compound	symmetry	case	theory	remark	result	lab value
diaspore-type HGaO2	-	(010) facet, 5.9 Å thin film	r2SCAN+D3(BJ)	-	E_vac − E_CBM 4.04 eV	-
CdHg2Zn3Te6	Cm	V_Zn[0] defect (site 1 of 3), 36-atom cell, μi = μi(pure element)	DFT (LDA)	doubtful: it includes the strain energy of another functional's geometry	defect formation enthalpy ΔHf 2.29 eV	-
K2NiF4-type Ca2SiO4	-	Ti_Ca defect, on 1 of 10 sublattice sites	BEEF-vdW	-	computed widest DOS gap near the Fermi level EF 2.909 eV; computed energy gap between occupied and unoccupied states 0.000 eV	-
WMnFe4	F-43m	V_W[0] defect, 24-atom simulation cell	PBEsol+DMFT	-	highest long-lived on-site d-electron moment in the paramagnetic (PM) phase 3.493 μ_B; largest instantaneous d-shell magnetic moment 3.675 μ_B	-
anatase-type ZrO2	-	(110) facet, 7.1 Å thin film	DFT (PBEsol)	-	E_vac − E_CBM 2.66 eV	ZrO2 (phase not stated): electron affinity = 2.5 eV
Ir2CuZn5	I4/mmm	Pd_Ir defect, on 1 of 8 sublattice sites	r2SCAN+D3(BJ)-ATM+SOC	-	near-Fermi-level density of states (DOS, window half-width ≈ 0.4 eV) 0.334 states/eV per atom	-
Sr2Cu2ZnO2S2	I4/mmm	Cl_S defect, with 25% chlorine	hybrid DFT (HSE06)	-	computed widest DOS gap near the Fermi level EF 1.246 eV; computed energy gap between occupied and unoccupied states 0.000 eV	undoped Sr2Cu2ZnO2S2 (I4/mmm): band gap = 2.5 eV
YSc2O4	Cmcm	neutral Sc-on-Y antisite, 42-atom cell, from the pure elements	DFT (PBEsol)	-	defect formation enthalpy ΔHf 0.25 eV	-